Computed values

According to revTPSS, trigonal SnSi2C3 [P3m1, trigonal] has a calculated electronic band gap of 0.45 eV.

According to HSE06, cubic C [Fd-3m, cubic] ((001) in-plane biaxial strain of +3%, no out-of-plane cell relaxation) has a calculated electronic band gap of 4.42 eV. As measured, unstrained C (diamond, Fd-3m) has a band gap of 5.4 eV (298 K).

According to HSE06, trigonal Mo4SSeTe6 [P3m1, trigonal] has a calculated electronic band gap of 0.47 eV.

At the HSEsol level, a freestanding sheet of Sc2SeTe2 shows a calculated electronic band gap of 0.71 eV.

According to PBE, cubic K2SnBr6 [Fm-3m] has a calculated electronic band gap of 1.22 eV.

At the AM05 level, trigonal ordered CdS0.25Se0.75 [P3m1, trigonal] shows a calculated electronic band gap of 0.79 eV.

According to LDA, trigonal SnZrS4 [P3m1, trigonal] (keeping the TiSnS4 lattice) has a calculated electronic band gap of 0.49 eV.

At the HSE06@PBE level, rock-salt BaS [Fm-3m] (+1% biaxial strain in the (001) plane) shows a calculated electronic band gap of 3.04 eV. In the lab, unstrained BaS (Fm-3m) shows a band gap of 3.78 eV.

At the vdW-DF-C09 level, 4H-Ge [P63/mmc] shows a calculated electronic band gap of 0.00 eV.

At the GW (G0W0 from PBEsol) level, orthorhombic ordered Mg0.25Zn0.75O [Amm2, orthorhombic] (-1% [010] uniaxial strain) shows a calculated electronic band gap of 2.53 eV. When Mg0.25Zn0.75O (alloy, wurtzite, P63mc) is measured, the band gap is 3.8 eV (film, 300 K, optical absorption).

According to RPBE, monoclinic GeSi2N4 [Pm, monoclinic] (-1% biaxial strain parallel to (100)) has a calculated electronic band gap of 3.91 eV.

According to HSE06@PBE, B3 ZnO has a calculated electronic band gap of 2.34 eV. Measurements on it find a band gap of 3.27 eV (zinc blende).

According to PBE, trigonal Al2YN3 [P-3m1, trigonal] has a calculated electronic band gap of 0.65 eV.

At the r2SCAN+SOC level, double perovskite ReSr2LiO6 [Fm-3m, cubic] (+3% [111] uniaxial strain) shows a calculated electronic band gap of 2.09 eV.

At the HSE06 level, rhombohedral Al2BiLaO6 [R32, rhombohedral] shows a calculated electronic band gap of 3.77 eV.

According to HSE06, rhombohedral ZnGaInO4 [R3m, rhombohedral] has a calculated electronic band gap of 2.76 eV. Experiment gives ZnGaInO4 (R-3m) a band gap of 3.5 eV (single crystal).